Calculated properties

| Compound | Space group | measured | Method | Volume [Å³ per atom] |
|---|---|---|---|---|
| monoclinic Ca(IO<sub>3</sub>)<sub>2</sub> | P2<sub>1</sub> | Ca(IO3)2 (P21/c): volume = 15.66 Å³/atom (diffraction) | PBE | 18.8 |
| hexagonal BeO | P6<sub>3</sub>/mmc | BeO (P63mc): volume = 6.90 Å³/atom (diffraction) | PBE | 9.6 |